Simulation summary

## BaNa2Mg in Fm-3m, cubic
HSE06 results
DOS near EF (about ±0.2 eV): 0.801 states/eV per atom
mean carrier speed at the Fermi energy: 4.676 10⁵ m/s
polycrystalline shear modulus in the Voigt-Reuss-Hill approximation: 3.68 GPa
polycrystalline Young's modulus (Hill): 10.03 GPa
single-crystal elastic constant C11: 14.65 GPa
single-crystal elastic constant C12: 11.18 GPa

## VWCN in Amm2, orthorhombic, in the unit cell of NbWCN
r2SCAN results
remark: doubtful
EPC constant λ: 0.109
electron MFP at 300 K: 16.04 nm

## N in P63/mmc, hexagonal, +3% uniaxial strain parallel to [11-20]
HSE06+D3 results
calculated smallest valence-to-conduction band gap at the same k-point: 9.293 eV
strain energy: -0.042 meV atom⁻¹
uniaxial tensile stress (negative in compression): 0.103 GPa
experimental value: N2 (Pa-3): optical gap 8.5 eV (film, 6 K, VUV absorption)

## Ba4SnSiO8 in Pm, monoclinic
r2SCAN results
volume per atom: 18.6 Å³/atom

## GaAl6As7 in R3m, rhombohedral
GFN1-xTB (tight binding) results
remark: without LO-TO splitting
highest Γ-point phonon frequency: 373 cm^-1

## stannite Cu2CdSnS4 in I-42m
PET-OMAD-S (machine-learned potential) results
volume per atom: 20.7 Å³/atom

## Ba2SrSnO in P4/mmm
SCAN+rVV10 results
volume per atom: 30.4 Å³/atom

## cubic GeTe in Fm-3m, cubic
SCAN results
remark: doubtful: the gap is so narrow that the bands may be crossed or inverted
calculated Eg: 0.09 eV
experimental value: GeTe (R3m): optical gap 0.5 eV

## Ca3Mg in P63/mmc
MEAM (force field) results
ΔH_mix from the P63/mmc end members Mg and Ca: 36.50 meV atom⁻¹

## InAlN2 in P3m1, trigonal, under an applied pressure of 2 GPa
LDA results
calculated smallest valence-to-conduction band gap at the same k-point: 1.028 eV
experimental value: Al0.5In0.5N (alloy, wurtzite, P63mc): optical gap 2.56 eV (film, sputtered on sapphire, degenerate n-type 10^20-10^21 cm-3, Burstein-Moss shifted)

## Ta2NbC2N in Cm, monoclinic
SevenNet-l3i5 (machine-learned potential) results
B0: 297 GPa

## AlSiTe3 in C2/m, monoclinic
evGW@r2SCAN results
calculated Eg: 1.95 eV

## zincblende CdTe, shear strain of +4.5% between the [001] and [110] directions
LDA results
remark: without LO-TO splitting
highest Γ-point phonon frequency: 154 cm^-1
experimental value: unstrained CdTe (F-43m): highest zone-centre phonon 141 cm⁻¹ (Raman scattering)

## Cu2InGa in P4/mmm, tetragonal
optPBE-vdW results
DOS near EF (about ±0.2 eV): 0.362 states/eV per atom

## L12 Fe3Pt, +1.2% biaxial strain parallel to (110)
PBEsol results
DOS near EF (about ±0.2 eV): 1.167 states/eV per atom
mean carrier speed at the Fermi energy: 3.063 10⁵ m/s
spin polarization ratio near the Fermi energy: -41.69 %
maximum spin magnetic moment on a single atom: 2.670 μB
strain energy: 3.192 meV atom⁻¹
mean biaxial stress (tension positive): 3.400 GPa
experimental value: unstrained Fe3Pt (ordered fcc, Pm-3m): ordered moment 2.7 μB (for Fe)

## BP in P42/mnm, tetragonal
r2SCAN results
lowest zone-centre optic mode frequency (negative when imaginary): 96.27 cm^-1

## BeZnPbSiAs4 in I-4, tetragonal
MN15-L results
remark: doubtful: the gap is so narrow that the bands may be crossed or inverted
calculated Eg: 0.13 eV

## Ba2NbSnO6 in Fm-3m, cubic
SCAN+rVV10 results
calculated Eg: 0.00 eV

## BaZrAs2O8 in P-3, trigonal
PBEsol results
lowest zone-centre optic mode frequency (negative when imaginary): 33.94 cm^-1
one-third of the trace of the high-frequency dielectric tensor: 3.481
orientationally averaged refractive index in the long-wavelength limit: 1.866
double refraction (ne − no): -0.013

## LiNbIrTl in F-43m, cubic
PET-MAD-S 1.6+D3(BJ) (machine-learned potential) results
polycrystalline shear modulus in the Voigt-Reuss-Hill approximation: 42.45 GPa
polycrystalline Young's modulus (Hill): 117.6 GPa
single-crystal elastic constant C11: 198.0 GPa
single-crystal elastic constant C12: 156.5 GPa
single-crystal elastic constant C44: 68.23 GPa
VRH Poisson's ratio: 0.385

## FrAgHgS2 in I-4m2
PET-MAD-S 1.6+D3(BJ) (machine-learned potential) results
B0: 32 GPa

## In3GaSe2S2 in R3m, at 6 GPa
rVV10 results
remark: without LO-TO splitting
highest Γ-point phonon frequency: 302 cm^-1

## AlAsSiO in P4/nmm
r2SCAN results
DOS near EF (about ±0.2 eV): 0.230 states/eV per atom

## SrRh3Zn2 in P6/mmm, hexagonal
SevenNet-0 (machine-learned potential) results
lowest zone-centre optic mode frequency (negative when imaginary): 15.24 cm^-1

## Nb2CoAl8 in P4/mmm, tetragonal
MACE-MPA-0 (machine-learned potential) results
volume per atom: 15.4 Å³/atom

## Pb4CoCuAg2N2 in I4/mmm, tetragonal
vdW-DF-cx results
DOS near EF (about ±0.2 eV): 0.459 states/eV per atom

## Ca3Cd in Pm-3m, cubic
HISS results
volume per atom: 35.7 Å³/atom

## wurtzite MgO in P63mc
PBEsol results
highest Γ-point phonon frequency of the simulation cell: 556.6 cm^-1

## Hf2TaWC4 in I4/mmm, tetragonal
HSE06 results
DOS near EF (about ±0.2 eV): 0.234 states/eV per atom

## In3AlAs2Sb2 in Pmm2, orthorhombic, +3% uniaxial strain parallel to [010]
r2SCAN0 results
calculated Eg: 1.28 eV

## La3AsPSe in C2/c
r2SCAN results
mean separation ⟨d⟩ between arsenic and its 6 closest neighbors: 3.060 Å
mean separation ⟨d⟩ between phosphorus and its 6 closest neighbors: 3.024 Å

## CoTe in P63/mmc, hexagonal, in the unit cell of CrTe
r2SCAN+SOC results
DOS near EF (about ±0.2 eV): 0.881 states/eV per atom
maximum spin magnetic moment on a single atom: 2.040 μB
largest absolute orbital contribution to an atom's magnetic moment: 0.094 μB